Calculated properties

rhombohedral Mo3V3Si2 (R32, rhombohedral) by r²SCAN → volume 14 Å³ per atom
RbAuO2 (P21/m) by GGA-PBEsol (remark: doubtful: it relaxed to a cell whose proportions differ from the given one's by over 8%) → volume 22 Å³ per atom; vs experiment: RbAuO2 (Cmcm): volume 20.89 Å³/atom (diffraction)
Sc2ZnGa (Fm-3m) by r²SCAN → volume 18 Å³ per atom
monoclinic PdLa (P21/m, monoclinic) by PET-OMat-S (machine-learned potential) → volume 26 Å³ per atom
Cu4Zn2SiGeS8 (Amm2) by HSE → volume 18 Å³ per atom
monoclinic Sn2Nb2TeS5Se2 (Cm, monoclinic) by rev-vdW-DF2 → volume 24 Å³ per atom
RbTlLaInO4 (P2/m) by MACE-MPA-0 (machine-learned potential) → volume 18 Å³ per atom
orthorhombic CdMgSSe (Pmc21, orthorhombic) by MACE-MPA-0 (machine-learned potential) → volume 27 Å³ per atom
triclinic Mg6Y4SiGe3 (P1, triclinic) by r²SCAN → volume 22 Å³ per atom
Fe2Co3PdPt (Cm) by EAM (force field) → volume 12 Å³ per atom
BiAsSe2S (C2/m) by MACE-MPA-0+D3(BJ) (machine-learned potential) → volume 25 Å³ per atom
HfSe (I41md) by r2SCAN+rVV10 → volume 19 Å³ per atom
monoclinic Sc12SbAsSe10 (C2/m, monoclinic) by r²SCAN → volume 21 Å³ per atom
monoclinic GaZnAg3Mg (P21/m, monoclinic) by r2SCAN+SOC → volume 17 Å³ per atom
Ir8Si3Ge (Pm) by GGA-PBEsol → volume 14 Å³ per atom
ZnGePAs (Cc) by GGA-PBEsol → volume 21 Å³ per atom
rhombohedral In2SrP2 (R-3m, rhombohedral) by r2SCAN+D3(BJ)-ATM → volume 26 Å³ per atom; vs experiment: In2SrP2 (P63/mmc): volume 25.86 Å³/atom (90 K, diffraction)
monoclinic SnK2Cs2GeF12 (C2, monoclinic) by SevenNet-l3i5 (machine-learned potential) → volume 23 Å³ per atom
RbK2TiCl6 (R-3) by GGA-PBEsol → volume 30 Å³ per atom
rhombohedral ZrIn2I6 (R-3, rhombohedral) by r2SCAN+rVV10 → volume 40 Å³ per atom
monoclinic Cd3Zn2MgS2Se4 (Cm, monoclinic) by PET-OMAD-S (machine-learned potential) → volume 25 Å³ per atom
tetragonal NbTaSc2O8 (I-4, tetragonal) by GGA-PBEsol → volume 11 Å³ per atom
monoclinic VBa2Se4 (P21/m, monoclinic) by r²SCAN → volume 31 Å³ per atom
orthorhombic Mg2BaS3 (Immm, orthorhombic) by r²SCAN → volume 23 Å³ per atom
Mg2Cd2S2TeSe (P4/mmm) by GGA-PBEsol → volume 22 Å³ per atom
Y3NiZn2 (P2/m) by HSE → volume 22 Å³ per atom
orthorhombic ordered Cd0.75Hg0.25Se (Amm2, orthorhombic) by PET-OMat-S (machine-learned potential) → volume 30 Å³ per atom
orthorhombic GaNiCo2Y4 (Pmm2, orthorhombic) by r²SCAN → volume 21 Å³ per atom
Ni4In2SnBi5 (P-42m) by r2SCAN+rVV10 → volume 22 Å³ per atom
orthorhombic Ir2Ti (Cmmm, orthorhombic) by PET-OMAD-S (machine-learned potential) → volume 14 Å³ per atom
Sc2IrO6 (P42/mnm) by MACE-MPA-0 (machine-learned potential) → volume 12 Å³ per atom
triclinic ordered Ge0.5Si3.5C (P1, triclinic) by GGA-PBEsol (remark: doubtful: it relaxed to a cell whose proportions differ from the given one's by over 8%) → volume 16 Å³ per atom